DFT results

Compound, Space group, Case, Theory, Remark, Result, experiment
trigonal PbSiGe₂, "P3m1, No. 156", "neutral Pb_Ge (next to 3 Ge and 1 Si), 36-atom cell, from the pure elements", SevenNet-l3i5 (machine-learned potential), -, defect formation enthalpy ΔH_f 0.54 eV, -
GaAlAs2, C222, "neutral As vacancy (site 2 of 2), 24-atom cell, from the pure elements", PET-MAD-S 1.6 (machine-learned potential), -, defect formation enthalpy ΔH_f 3.95 eV, -
SnSiO4, P-421m, "(100) surface, 4.5 Å film", MACE-MPA-0 (machine-learned potential), -, specific surface energy 0.33 J m⁻², -
trigonal HfTe₂, "P3̄m1, No. 164", "freestanding sheet, 1 layer", PBE+D3(BJ), -, average nearest-neighbour interatomic distance 2.879 Å; thickness d from the bottommost to the topmost atom 3.591 Å; length of lattice vector a 3.898 Å, -
Sc2O3, P-3m1, "(0001) surface, 5.5 Å film", PET-OMat-S+D3(BJ) (machine-learned potential), -, specific surface energy 0.82 J m⁻², -
fluorite-type LuH2, Fm-3m, "(110) surface, 3.5 Å film", r²SCAN, doubtful: it includes the strain energy of another functional's geometry, specific surface energy 1.27 J m⁻², -
BiSb₃Se₂Te₄, -, "Ti_Sb (site 2 of 3) in a sheet, 1 in 6", HSEsol, "doubtful: the step to a band edge, which was taken from another method's bands, may not hold here", calculated widest gap in the density of states around E_F 0.409 eV; calculated energy separation between the highest filled and lowest empty states 0.409 eV, -
monoclinic RhPtCo₃Al₁₀, "Pm, No. 6", "neutral Pt_Co (next to 8 Al, 1 Co and 1 Rh), 30-atom cell", PBE, -, density of states within about 0.4 eV of the Fermi energy 0.409 states/eV per atom, -
rhombohedral ordered Sn₀.₉Si₀.₁, "R3m, No. 160", "Al_Sn (site 1 of 9), 3.7% Al", PBEsol, doubtful, density of states within about 0.4 eV of the Fermi energy 0.136 states/eV per atom, -
trigonal ordered W₀.₅Mo₀.₅Al₅, "P312, No. 149", -, r²SCAN, doubtful: it includes the strain energy of another functional's geometry, E_f -0.23 eV/atom, -
Bi3SbTe6, Cm, "neutral Sb-on-Bi antisite (site 3 of 3), 30-atom cell", PBE+D3(BJ), -, average outward movement of the atoms coordinating the defect site -0.055 Å; largest displacement magnitude among host-lattice atoms 0.078 Å, -
CoAl, -, "(110)-oriented film, about 8 Å thick, with Ti for the outermost Al", PBE, -, average nearest-neighbour interatomic distance 2.450 Å; thickness d from the bottommost to the topmost atom 6.356 Å; distance from a substituted site to the nearest host atom in the film 2.479 Å, -
V2WGe6, C222, "(001) surface, 13.3 Å film", PBE, -, electron work function 4.36 eV, -
orthorhombic Ta₂O₅, "Cmmm, No. 65", "N_O (site 3 of 3), 20% N", TPSS, -, calculated widest gap in the density of states around E_F 0.477 eV; calculated energy separation between the highest filled and lowest empty states 0.327 eV, undoped Ta2O5 (phase not stated): band gap = 3.9 eV
Ca2NI, R-3m, "(11-20) surface, 7.5 Å film", LDA, -, calculated lowest direct bandgap 1.399 eV, -
monoclinic ordered SnS₁.₅Se₀.₅, "Cm, No. 8", -, PBE+D3(BJ), doubtful, m_h* (harmonic average over directions) 0.838 mₑ, -
ZrTiSi4, F222, "(110) surface, 6.4 Å film", r²SCAN, -, density of states within about 0.2 eV of the Fermi energy 0.472 states/eV per atom, -
CsCl-type RuSi, "Pm3̄m, No. 221", "(110)-oriented surface, 8.2 Å film", LDA, -, density of states within about 0.2 eV of the Fermi energy 0.491 states/eV per atom, -
V6Bi3Sb, R3m, -, LDA, -, E_f 0.09 eV/atom, -
rhombohedral ordered Ga₀.₅Al₁.₅O₃, "R3, No. 146", "Zn_Ga, 1 in 4", SevenNet-l3i5 (machine-learned potential), -, energy of substitution 2.36 eV, -
SiO2, P6222, -, SevenNet-l3i5+D3(BJ) (machine-learned potential), -, V/N 13.8 Å³ per atom, volume = 13.23 Å³/atom (diffraction)
L12 TaCo₃, "Pm3̄m, No. 221", "Zr_Ta, 1 in 8", PBEsol, -, density of states within about 0.4 eV of the Fermi energy 1.111 states/eV per atom, -
orthorhombic CoNiSi₂, "Pmm2, No. 25", "(110)-oriented surface, 6.5 Å film", PBEsol, -, magnetic moment per atom 0.00 Bohr magnetons per atom, -
orthorhombic Ta₂TiC₃, "Immm, No. 71", "(001)-oriented surface, 18.8 Å film", r²SCAN, -, density of states within about 0.2 eV of the Fermi energy 0.305 states/eV per atom, -
RuNi2Al3, Cmmm, "(100) surface, 6.1 Å film", r²SCAN, -, electron work function 4.85 eV, -
L12 Ni₃Fe, "Pm3̄m, No. 221", "(111)-oriented surface, 6.0 Å film", PBEsol, -, magnetic moment per atom 1.20 Bohr magnetons per atom, -
orthorhombic Cs2PtCl3F3, Fmm2, "neutral Cl-on-Pt antisite, 36-atom cell, from the pure elements", PET-OMat-S (machine-learned potential), doubtful: the cell's symmetry or starting geometry may have kept it from a lower structure, defect formation enthalpy ΔH_f 4.95 eV, -
orthorhombic MnZnF₄, "Cmmm, No. 65", "neutral v_Mn, 24-atom cell", PBE, doubtful, maximum local spin moment 4.431 μB, -
AgBiO2, C2/m, -, HSE06, -, calculated band gap E_g 2.11 eV, -
Hf2Zr2S5Se3, Cm, "sheet, 1 layer", r²SCAN, -, m_h* (harmonic average over directions) 0.221 mₑ, -
monoclinic GaAlO₃, -, "(100)-oriented surface, 17.7 Å film", PBE+D3(BJ), -, E_vac − E_CBM 3.82 eV, -
tetragonal ZrSnGeSiO₈, "I4̄, No. 82", -, rigid-ion Morse (force field), -, V/N 10.3 Å³ per atom, -